Calculated properties

compound; symmetry; method; result; expt.
cubic zirconium oxide; #225; HSE06 hybrid DFT; calculated minimum vertical gap between the valence and conduction bands 5.38 eV; ZrO2 (monoclinic, P21/c): smallest direct gap 5.3 eV (electron energy loss spectroscopy)
orthorhombic ordered Hf0.5Zr0.5O2; #50; HSE06 hybrid DFT; "calculated minimum vertical gap between the valence and conduction bands 6.03 eV; calculated SOC-corrected band gap 5.96 eV"; -
triclinic AgNbO4; #2; HSE06 hybrid DFT; calculated minimum vertical gap between the valence and conduction bands 1.91 eV; -
Ba2Ge5N8; Pmn21; HSE06 hybrid DFT; "calculated minimum vertical gap between the valence and conduction bands 3.45 eV; calculated SOC-corrected band gap 3.45 eV"; -
tetragonal ordered Hg0.5Cd0.5BeTe2; #82; HSE06 hybrid DFT; "calculated minimum vertical gap between the valence and conduction bands 1.99 eV; calculated SOC-corrected band gap 1.70 eV"; -
orthorhombic silver antimonate (AgSbO3); #51; HSE06 hybrid DFT; "calculated minimum vertical gap between the valence and conduction bands 1.86 eV; calculated SOC-corrected band gap 1.54 eV"; "AgSbO3 (Fd-3m): band gap 2.3 eV (powder, spectroscopic ellipsometry); AgSbO3 (phase not stated): band gap 2.4 eV"
tetragonal Ba2H2Te; #139; HSE06 hybrid DFT; calculated minimum vertical gap between the valence and conduction bands 2.50 eV; -
orthorhombic IMo2TaTe5; #59; HSE06 hybrid DFT; calculated minimum vertical gap between the valence and conduction bands 1.21 eV; -